According to r2SCAN+rVV10, Cu₉ZnGa₂ (P4/mmm, #123) has a DOS near EF (about ±0.4 eV) of 0.274 states/eV per atom. According to MGGAC, the (100) surface of Ba₂SnBi₂ (P4/mbm, #127) (8.4 Å film) has a WF of 2.49 eV. At the HSE06 level, rhombohedral LaNiO₃ shows a theoretical energy band gap of 0.00 eV. As measured, it has a band gap of 0 eV (a metal, no gap). According to r2SCAN, the neutral Zr vacancy in ZrCuAl (P31m, #157) (27-atom cell) has a mean radial displacement of the defect's first coordination shell (positive outward) of -0.008 angstrom and a maximum displacement of a host atom from its unrelaxed position of 0.109 angstrom. At the AM05 level, a Sb atom occupying a Mo lattice site in scheelite-type barium molybdate (I4₁/a, #88) (1 in 8) (remark: doubtful: it includes the strain energy of another functional's geometry) shows a substitution energy E_sub of 5.94 eV. According to r2SCAN, ScTi₃ (Cmcm, #63) has a DOS near EF (about ±0.2 eV) of 0.823 states/eV per atom. According to PBEsol, the (100) surface of Fr₅AuBr₄ (I4/mmm, #139) (7.8 Å film) has a theoretical energy band gap of 2.02 eV. According to mBEEF, the (110) surface of Hg₂STe (I-42d, #122) (4.4 Å film) (remark: doubtful: it includes the strain energy of another functional's geometry) has a γ_surf of 0.07 J/m2.